Calculated properties

Sr<sub>2</sub>Ga<sub>6</sub>O<sub>11</sub> (space group Pnnm, no. 58) by DFT (r2SCAN) → formation energy -2.36 eV per atom
Fe<sub>2</sub>Ga (space group Pnma, no. 62) by DFT (r2SCAN) → formation energy -0.10 eV per atom
FeBe<sub>5</sub> (space group F-43m, no. 216) by DFT (r2SCAN) → formation energy -0.04 eV per atom
BeHCl (space group Cmc2<sub>1</sub>, no. 36) by HSE06+D3 → formation energy -0.82 eV per atom
Ni<sub>4</sub>SnAs<sub>3</sub> (space group Imm2, no. 44) by r²SCAN+rVV10 → formation energy -0.30 eV per atom
Ag2In2GeS6 (space group Cc) by r²SCAN+rVV10 → formation energy -0.52 eV per atom
Co2HfGa (space group Fm-3m) by DFT (r2SCAN) → formation energy -0.46 eV per atom
BiInS<sub>2</sub> (space group Pmc2<sub>1</sub>, no. 26) by r²SCAN+rVV10 → formation energy -0.43 eV per atom
ilmenite-type ZnSnO<sub>3</sub> by rev-vdW-DF2 → formation energy -1.64 eV per atom
Sr2Au2Sn (space group P4/mbm) by r²SCAN+rVV10 → formation energy -0.74 eV per atom
Tl<sub>2</sub>SeBr<sub>4</sub> (space group I4/mmm, no. 139) by HSEsol → formation energy -0.55 eV per atom
V<sub>2</sub>AlC MAX phase (space group P6<sub>3</sub>/mmc, no. 194) by DFT (r2SCAN) → formation energy -0.59 eV per atom; vs expt.: formation enthalpy -0.4879 eV/atom (298 K, from measured equilibrium temperature)